DFT results

Bi6Ti3WO18 [P1]
functional: r2SCAN meta-GGA
hole effective mass at 4° from the a axis: 3.3 m_e
hole effective mass mh* at 4° from [010]: 7.9 m_e
effective mass of holes at 2° to the ab-plane normal: 44 m_e

9R-zinc(II) sulfide
functional: r2SCAN meta-GGA
mh* (ab plane): 0.92 m_e
m*h,∥c: 1.4 m_e
experimental value: ZnS (P63mc): hole mass = 0.49 m_e (in the basal plane, top); ZnS (hexagonal): hole mass = 1.4 m_e (along c, heavy hole)

chalcopyrite BeSiAs2 [I-42d]
functional: r2SCAN meta-GGA
mh* (ab plane): 0.35 m_e
m*h,∥c: 0.36 m_e

RbKCuAs [P21/m]
functional: r2SCAN+rVV10
mh at 15° to the (100) plane normal: 3.5 m_e
mh* along b: 3.6 m_e
effective mass of holes at 15° to the c-axis: 8.0 m_e